Benchmark for C6H4N2O5 (P212121)

Volume. Experiment gives 10.78 Å³/atom (diffraction), 10.57 Å³/atom (293 K, diffraction) and 10.62 Å³/atom (293 K, diffraction). Calculations give 9.85 Å³/atom with r2SCAN+rVV10.